{"formula": "orthorhombic Ba-Sn compound Ba2Sn", "sg": "Pnma", "xc": "r²SCAN+rVV10", "volume [A^3/atom]": 43}
{"formula": "orthorhombic calcium titanium tin oxide (CaTi2SnO6)", "sg": "Pmn2_1", "xc": "HSE06", "computed energy gap [eV]": 2.2}
{"formula": "MgCdTe2", "sg": "P-4m2", "xc": "HSE06", "net magnetization [μB per atom]": 0.0}
{"formula": "orthorhombic BiF3", "xc": "r²SCAN+rVV10", "volume [A^3/atom]": 13, "measured": "BiF3 (Fm-3m): volume 12.10 Å³/atom (295 K, diffraction)"}